Crystal, Symmetry, Case, Method, Remark, Theoretical band gap [eV], experiment
KTlPbI4, Cm, -, BLYP, -, 2.34, -
AgCu, Pm-3m, on the lattice of PdCu, mTASK, -, 0.00, -
Cs2MgH4, I4/mmm, +2.4% biaxial strain in the (100) plane, HISS, -, 4.33, -
K2HfH6, P-62m, -, DFT-HSE06, -, 4.90, -
ordered SrLiSi0.5Ge0.5, P4mm, -, DFT-HSE06, -, 0.00, -
H2AlBr5, P1, -, HSE06+D3, -, 5.61, -
HCoO2, Cmc21, -, DFT-HSE06, -, 3.36, -
Hf2Mn3Fe, R-3m, +2% uniaxial strain along [0001], HSEsol, -, 0.00, -
BaMnWO6, P312, -2% uniaxial strain along [11-20], HSEsol, -, 3.65, -
ZnSiN2, R-3m, "+1.5% uniaxial strain along [0001], other dimensions held", DD-r²SCANH, -, 3.94, -
CdO, P63mc, -, r²SCAN+SOC, doubtful: the gap is so narrow that the bands may be crossed or inverted, 0.04, CdO (Fm-3m): band gap = 0.8 eV
Lu2RuNi3, R-3m, -1.2% biaxial strain in the (10-10) plane, DFT-HSE06, -, 0.00, -